First-principles data

We ran GW (G0W0@PBE) on zinc blende HfN and found that its density of states N(E) averaged over approximately E_F ± 0.2 eV is 0.304 states/eV per atom.
When Sr₂YBiO₂Te₃ [Cm] ((001) plane strained biaxially by -2.4%) is calculated with r²SCAN, the volume per atom is 27.2 Å³ per atom.
We ran HSE06 on Co₂Au₂CuSb [P6̄m2] and found that its computed energy band gap is 0.00 eV.
When U₂Hf [P6/mmm] is calculated with PBEsol, the volume per atom is 19.6 Å³ per atom.
When ScMnBr₅ [C2/c] is calculated with HSE06, the ΔE_f is -1.65 eV per atom.
We ran SevenNet-l3i5 (machine-learned potential) on PtZn7 [Fm-3m] and found that its volume per atom is 14.9 Å³ per atom.
We ran rev-vdW-DF2 on 2H-NbS₂ (+2% axial strain in the [112̄0] direction) and found that its density of states N(E) averaged over approximately E_F ± 0.2 eV is 0.921 states/eV per atom, its total energy per atom referenced to zero strain is 3.433 meV atom⁻¹ and its uniaxial stress (tension positive) is 2.971 GPa.
When Zr₆PtSn [Pm3̄] is calculated with r2SCAN+rVV10, the computed energy band gap is 0.00 eV.
When Ag₄Zn₂Si₂SeSTe₆ [P1] is calculated with MACE-MPA-0 (machine-learned potential), the volume per atom is 29.0 Å³ per atom.
We ran MACE-MPA-0 (machine-learned potential) on Ba₂IrZnO₆ [Fm3̄m] and found that its bulk elastic modulus is 114 GPa.
We ran PBEsol+D3(BJ) on 3C-Ag ((111) plane strained biaxially by +1.5%) (remark: doubtful: the k-mesh, or the interpolation on it, may be too coarse) and found that its volume per atom is 16.2 Å³ per atom. When unstrained Ag (Fm-3m) is measured, the volume is 17.06 Å³/atom (diffraction).
When BaCaMg4Bi4 [Cmme] is calculated with HSE06, the mass per unit volume is 5.942 g/cm^3, the average nearest-neighbor distance ⟨d_NN⟩ is 3.074 Å, the unit-cell parameter a is 6.459 Å, the lattice parameter b is 14.91 Å, the c lattice constant is 12.88 Å and the mean bond length between the Bi site and its 4 nearest neighbours is 2.951 Å.
We ran r²SCAN on SnSi2 [Pmna] (+2% uniaxial strain along [010]) and found that its volume per atom is 24.3 Å³ per atom.
When BaSrCo₄O₈ [P3̄1m] is calculated with PET-OMat-S (machine-learned potential) (remark: not the ground state), the second-order elastic constant C44 is 28.26 GPa and the Poisson's ratio ν_H in the Hill approximation is 0.407.
When Cd₃Be₃S₂Se₄ [P3m1] is calculated with SevenNet-0 (machine-learned potential), the bulk elastic modulus is 60 GPa.
We ran PET-MAD-S 1.6 (machine-learned potential) on Ti₃InO [Cmcm] (under an applied pressure of 3 GPa) and found that its volume per atom is 14.6 Å³ per atom.
When TiMn₄Al [F4̄3m] ((111) plane strained biaxially by -4.5%) is calculated with LDA, the computed energy band gap is 0.00 eV.
When HfVMoGa₄ [I4̄m2] is calculated with PBEsol, the density of states N(E) averaged over approximately E_F ± 0.2 eV is 0.539 states/eV per atom.
When Ca₂RuCoSn₄ [Amm2] ((001) plane strained biaxially by +1.5%) is calculated with r²SCAN, the maximum first-shell bond length around ruthenium is 3.254 Å and the ε_⊥ (normal to the (001) plane) is -1.066 %.
We ran PET-OMat-S (machine-learned potential) on ordered Mg₀.₂Zn₀.₈Se [I4/mmm] (remark: without LO-TO splitting) and found that its top zone-centre optical mode is 211 1/cm.
We ran PBEsol on Be₂Si₂P₃As [P1] (P1 ordering, 58% unlike pairs) and found that its ΔE_f is -0.30 eV per atom.
We ran PBEsol on GeSi₁₃ [Cm] (under an applied pressure of 1.5 GPa) and found that its computed energy band gap is 0.42 eV.
When C22H2F10O2Se3 [P-1] is calculated with HSE06+D3(BJ) (remark: doubtful: the cell isn't fully relaxed), the ΔE_f is -0.41 eV per atom.
We ran SevenNet-l3i5 (machine-learned potential) on Nb₃Cu₅ [P4/mmm] (remark: doubtful: it relaxed to a cell whose proportions differ from the given one's by over 8%) and found that its volume per atom is 14.4 Å³ per atom.